First-principles data

Sc$_{2}$RuN$_{2}$O$_{2}$ (#187) | PBEsol | formation energy: -1.7 eV per atom
CdZnS2 (P-4m2), -1% uniaxial strain along [110] | HSE06 | calculated band gap: 2.3 eV
MgZnO$_{2}$ (#166) | PBE (remark: doubtful) | lattice constant c: 14.81 Å
Ti2Nb3VN6 (Cm), -3% biaxial strain in the (001) plane | PBE | longest distance from N to its first shell of neighbours: 2.460 Å | strain normal to the (001) plane: 2.781 %
TiO$_{2}$ (#137) | PBE | density: 4.334 g/cm³ | mean distance to the nearest neighbour: 1.896 Å | lattice constant a: 3.394 Å | lattice constant c: 5.312 Å | mean distance from the Ti site to its 4 nearest neighbours: 1.896 Å; vs observed: TiO2 (rutile, P42/mnm): density 4.2 g/cm³ (293 K)
Th$_{2}$SbO$_{2}$I (#99) | PBEsol | calculated band gap: 0.0 eV
La2TiVO6 (Fm-3m) | PBEsol+U | magnetic moment: 0.3 μB per atom
HgZnSe2 (P3m1) | PET-OMat-S (machine-learned potential) (remark: without LO-TO splitting) | highest zone-center phonon: 194 cm⁻¹
MoSTe (#160) | PBE+D3(BJ) | calculated smallest direct gap: 1.514 eV
TiVWGe$_{6}$ (#3), +2.4% strain applied along the [010] axis | PBE | density of states within about 0.2 eV of the Fermi level: 0.495 states/eV per atom | energy relative to the unstrained cell: 8.542 meV/atom | uniaxial stress, positive in tension: 7.316 GPa
Cr$_{4}$ZrMo$_{3}$N$_{8}$ (#8), -3.6% strain applied along the [010] axis | PBEsol | density of states within about 0.4 eV of the Fermi level: 0.543 states/eV per atom | energy relative to the unstrained cell: 18.12 meV/atom | uniaxial stress, positive in tension: -17.69 GPa
Al$_{4}$Sb$_{3}$As (#38), +1.6% biaxial strain parallel to (001) | PBE+D3 | calculated smallest direct gap: 0.327 eV
wurtzite CdS (#186) | PBEsol | calculated smallest direct gap: 1.082 eV; vs observed: band gap 2.4 eV (bulk)
RbLi3O2 (P-3m1) | PBE | volume: 21 Å³ per atom
Ga2Al2P3As (Cm) | LDA | hole mass (harmonic mean over directions): 0.274 m_e
Ba$_{2}$SnTiO$_{6}$ (#225), -2% strain applied along the [110] axis | PET-MAD-S 1.6 (machine-learned potential) | energy relative to the unstrained cell: 4.696 meV/atom | uniaxial stress, positive in tension: -5.656 GPa
NaGdGa$_{6}$ (#123), -3% biaxial strain parallel to (110) | PW91 | magnetic moment: 0.9 μB per atom
MgAg6Cl8 (Fm-3m) | PBE | hole mass (harmonic mean over directions): 0.677 m_e
PbHfO$_{3}$ (#140) | r2SCAN | formation energy: -2.8 eV per atom
In$_{4}$BP$_{5}$ (#8) | PBEsol | calculated smallest direct gap: 0.578 eV
PbCdS$_{2}$O$_{6}$ (#6) | PBEsol | longest distance from Cd to its first shell of neighbours: 2.467 Å
TlSe-type TlInS$_{2}$ (#140), +3% [001]/[100] shear strain | PET-OMAD-S (machine-learned potential) | energy relative to the unstrained cell: 0.696 meV/atom | shear stress: 0.299 GPa
HfZr3O8 (P-4m2) | HSE06@PBE | calculated band gap: 6.2 eV
Hf$_{3}$Ti$_{2}$N$_{5}$ (#166), +1% strain applied along the [11$\bar{2}$0] axis | PBE | volume: 11 Å³ per atom
Ta$_{2}$NbWO$_{8}$ (#44), +0.8% biaxial strain parallel to (001) | PBEsol | volume: 12 Å³ per atom
CsCl-type AuLi (Pm-3m) | r2SCAN | volume: 15 Å³ per atom
ZnHfO3 (R3c), +2% biaxial strain in the (11-20) plane, other dimensions held | PBE (remark: doubtful: a control may not isolate what it is meant to, or may not be quite as described) | hole mass (harmonic mean over directions): 1.524 m_e | energy relative to the unstrained cell: 7.676 meV/atom | mean in-plane stress, positive in tension: 4.860 GPa
WMo (#74) | PET-OMat-S (machine-learned potential) | volume: 16 Å³ per atom
wurtzite GaSb, +2.4% [11$\bar{2}$0] uniaxial strain, lateral dimensions fixed | r2SCAN | energy relative to the unstrained cell: 4.875 meV/atom | uniaxial stress, positive in tension: 2.298 GPa
ZB GaAs, under an applied pressure of 3 GPa | HSE06 | calculated smallest direct gap: 1.619 eV; vs observed: GaAs (zincblende, F-43m) at ambient pressure: band gap 1.42 eV (300 K, spectroscopic ellipsometry)
fcc Pd, under an applied pressure of 5 GPa | WC | density of states within about 0.2 eV of the Fermi level: 2.072 states/eV per atom | mean Fermi velocity: 3.059 10⁵ m/s
Ge$_{3}$S$_{2}$Te (#164) | r2SCAN (remark: without LO-TO splitting) | highest zone-center phonon: 243 cm⁻¹